When B3 BeS is calculated with HSE06@PBE, the calculated energy gap is 4.10 eV. In experiments on it, the band gap is 5.5 eV.
We ran HSE06@PBE on calcite-type CdCO₃ (+1.5% biaxial strain in the (0001) plane) and found that its calculated energy gap is 4.55 eV.
We ran PBEsol0 on ZnSe (+1.2% biaxial strain in the (001) plane) and found that its calculated energy gap is 2.59 eV. When unstrained ZnSe (F-43m) is measured, the band gap is 2.58 eV (298 K, direct).
When a freestanding sheet of PtZrTiS₆ is calculated with WC, the calculated energy gap is 0.92 eV.
We ran HSE06@PBE on Ba3HfZr2O9 (P4/mmm) and found that its calculated energy gap is 5.04 eV.
When VTi₂C₂N (P3̄m1) (on the lattice of HfTi2C2N) is calculated with TPSS, the calculated energy gap is 0.00 eV.
When Bi₃SbSe₃Te₃ (R3m) is calculated with rev-vdW-DF2, the calculated energy gap is 0.17 eV.
When Hf3Nb2Se10 (I4/mmm) is calculated with DFT-LDA, the calculated energy gap is 0.00 eV.
We ran PBEsol0 on antiferrodistortive SrTiO₃ and found that its calculated energy gap is 4.07 eV. Experimentally, SrTiO3 (I4/mcm) has a band gap of 3.25 eV (perovskite, single crystal, 8 K, time-gated photoluminescence).
We ran GGA-PBE on InAl₂P₃ (P3m1) (on the lattice of InAl2As3) and found that its calculated energy gap is 1.05 eV.
When Nb2CAl MAX phase (P63/mmc) is calculated with GGA-PBE, the calculated energy gap is 0.00 eV. In experiments on it, the band gap is 0 eV (a metal, no gap).
We ran GW (G₀W₀@PBE) on GeS (R3m) (remark: doubtful: the gap is so narrow that the bands may be crossed or inverted) and found that its calculated energy gap is 0.11 eV. In experiments on GeS (orthorhombic layered, Pnma), the band gap is 1.69 eV (80 K, optical absorption).
When Na₂Zn₂CSe (P4mm) (-1.5% uniaxial strain along [110]) is calculated with HSE06@PBE, the calculated energy gap is 1.24 eV.
We ran GGA-PBE on Ag₄SnIn (R3) (at 8 GPa) and found that its calculated energy gap is 0.00 eV.
We ran r²SCAN on Li3Sb (Fm-3m) and found that its calculated energy gap is 1.09 eV. Measurements on it find a band gap of 1.25 eV (β).
When CdV₂O₆ (Fm3̄m) is calculated with HSEsol, the calculated energy gap is 0.89 eV.
When SnGe3S2Se2 (Imm2) is calculated with GLLB-SC, the calculated energy gap is 0.53 eV.
When WMo₄As₄P (Cm) is calculated with GGA-PBE, the calculated energy gap is 0.00 eV.
When Janus SnSSe is calculated with HSE06@PBE, the calculated energy gap is 1.40 eV. Measurements on SnSSe (alloy, P-3m1) find a band gap of 1.59 eV (nanostructure, diffuse reflectance).
We ran HSE06@PBE on SnPBr (P3m1) (at 1 GPa) and found that its calculated energy gap is 1.12 eV.
When orthorhombic perovskite BaTiO₃ is calculated with HSE, the calculated energy gap is 3.74 eV. As measured, BaTiO3 (perovskite, P4mm) has a band gap of 3.3 eV (approximate).
When MoVS4 (P-6m2) is calculated with PBE+D3(BJ), the calculated energy gap is 0.00 eV.
When HfCo2 (Fd-3m) (on the lattice of TiCo2) is calculated with GGA-PBEsol, the calculated energy gap is 0.00 eV.
When BaFe₂SnO₆ (P4/mmm) (on the lattice of PbFe2SnO6) is calculated with r²SCAN, the calculated energy gap is 0.00 eV.
When wurtzite GaN (P63mc) is calculated with GW (G₀W₀@PBE), the calculated energy gap is 2.82 eV. In experiments on GaN (P63mc), the band gap is 3.39 eV (2H, 300 K).
We ran DFT-LDA on ZnTe (R3m) and found that its calculated energy gap is 1.30 eV. In experiments on ZnTe (cubic, F-43m), the band gap is 2.2 eV (298 K).
We ran GGA-PBE on Pb₃Zr₂SnO₉ (P4/mmm) (at 4 GPa) and found that its calculated energy gap is 2.41 eV.
When In₃Ga₂AlN₆ (P3m1) (+1.5% shear strain between [11-20] and [1-100]) is calculated with PBE0@PBE, the calculated energy gap is 2.09 eV.
We ran GGA-PBE on TiSi₅C₆ (P3m1) and found that its calculated energy gap is 1.06 eV.
When SnO (Pmn2₁) is calculated with HSE06@PBE, the calculated energy gap is 2.00 eV. Experimentally, SnO (P4/nmm) has a band gap of 0.7 eV (indirect, approximate).
When HfO₂ (P4₂/nmc) (+0.5% biaxial strain in the (001) plane) is calculated with HSE06@PBE, the calculated energy gap is 6.46 eV. In the lab, unstrained HfO2 (amorphous) shows a band gap of 5.7 eV (electron energy loss spectroscopy).
We ran GW (G₀W₀@PBE) on Sr2TiSnO6 (I4/m) and found that its calculated energy gap is 4.62 eV.